Simulation summary

r2SCAN run on La2Pt2CuAuZn4 (P-4m2, #115) finished: a = 4.168 Å, lattice constant c = 11.18 Å, crystal density = 10.18 g/cm^3, mean nearest-neighbor separation = 2.685 Å, minimum first-shell coordination distance d_min of Cu = 2.542 Å, first-shell Cu bond distance (max.) = 2.542 Å
PBEsol run on Rb2LiNiF6 (Fm-3m, #225), spins ferromagnetic finished: a = 8.081 Å, crystal density = 4.412 g/cm^3, mean nearest-neighbor separation = 2.113 Å
r2SCAN run on Ti2Ag3 (I4/mmm, #139), at 10 GPa finished: a = 3.320 Å, lattice constant c = 14.51 Å, crystal density = 8.708 g/cm^3, mean nearest-neighbor separation = 2.759 Å, minimum first-shell coordination distance d_min of Ag = 2.759 Å, first-shell Ag bond distance (max.) = 2.905 Å
r2SCAN run on Si5Ge6C (Pm, #6), at 3 GPa finished: a = 6.534 Å, b-axis length = 3.780 Å, lattice constant c = 9.248 Å, crystal density = 4.276 g/cm^3, mean nearest-neighbor separation = 2.221 Å, minimum first-shell coordination distance d_min of C = 1.949 Å
r2SCAN+D3(BJ) run on HfZr2S2Te3Se (P1, #1), Cm order with 31% unlike pairs finished: a = 3.843 Å, b-axis length = 7.614 Å, lattice constant c = 9.395 Å, crystal density = 5.826 g/cm^3, mean nearest-neighbor separation = 2.674 Å
r2SCAN run on TaW3 (Immm, #71) finished: a = 3.200 Å, b-axis length = 4.519 Å, lattice constant c = 9.065 Å, crystal density = 18.56 g/cm^3, mean nearest-neighbor separation = 2.754 Å, minimum first-shell coordination distance d_min of W = 2.749 Å
r2SCAN run on TaGe (F-43m) finished: a = 5.815 Å, crystal density = 8.567 g/cm^3, mean nearest-neighbor separation = 2.518 Å
r2SCAN+D3(BJ) run on ordered Hf0.5Ti0.5S0.5Se1.5 (Pm, #6) finished: a = 6.045 Å, b-axis length = 3.617 Å, lattice constant c = 6.258 Å, crystal density = 6.011 g/cm^3, mean nearest-neighbor separation = 2.520 Å, β (conventional cell) = 90.06 °
PBEsol run on CsPrS2 (R-3m, #166), at 1 GPa finished: a = 4.146 Å, lattice constant c = 23.60 Å, crystal density = 4.792 g/cm^3, mean nearest-neighbor separation = 2.966 Å, minimum first-shell coordination distance d_min of Cs = 3.434 Å, first-shell Cs bond distance (max.) = 3.434 Å; vs measured: CsPrS2 (R-3m) at ambient pressure: a = 4.232, c = 24.054 Å
r2SCAN run on Hf9Ta2NbO3 (P-3m1, #164) finished: a = 6.260 Å, lattice constant c = 7.673 Å, crystal density = 13.45 g/cm^3, mean nearest-neighbor separation = 2.396 Å, minimum first-shell coordination distance d_min of O = 2.213 Å, first-shell O bond distance (max.) = 2.215 Å
r2SCAN run on B5P2AsSb2 (Imm2, #44) finished: a = 3.434 Å, b-axis length = 3.436 Å, lattice constant c = 24.54 Å, crystal density = 4.984 g/cm^3, mean nearest-neighbor separation = 2.072 Å
r2SCAN run on Nb3Mo13 (Amm2), at 5 GPa finished: a = 8.912 Å, b-axis length = 6.319 Å, lattice constant c = 8.934 Å, crystal density = 10.07 g/cm^3, mean nearest-neighbor separation = 2.718 Å, minimum first-shell coordination distance d_min of Mo = 2.708 Å
r2SCAN run on RhSbS (Pmn21), -0.75% uniaxial strain along [100] finished: a = 3.788 Å, b-axis length = 5.000 Å, lattice constant c = 6.081 Å, crystal density = 7.404 g/cm^3, mean nearest-neighbor separation = 2.458 Å, minimum first-shell coordination distance d_min of Sb = 2.519 Å; vs measured: unstrained RhSbS (pyrite-type derivative): density 7.79 g/cm³ (298 K, ordered, X-ray density)
r2SCAN run on Ti3Si5Ge (C2) finished: a = 4.741 Å, b-axis length = 8.220 Å, lattice constant c = 6.596 Å, crystal density = 4.608 g/cm^3, mean nearest-neighbor separation = 2.564 Å, β (conventional cell) = 90.02 °
r2SCAN run on Al2W2O7 (C2/m) finished: a = 7.006 Å, b-axis length = 7.101 Å, lattice constant c = 5.031 Å, crystal density = 7.284 g/cm^3, mean nearest-neighbor separation = 1.789 Å, β (conventional cell) = 103.6 °
r2SCAN run on TiAlPt10P2 (I4/mmm, #139) finished: a = 5.559 Å, lattice constant c = 13.68 Å, crystal density = 16.40 g/cm^3, mean nearest-neighbor separation = 2.540 Å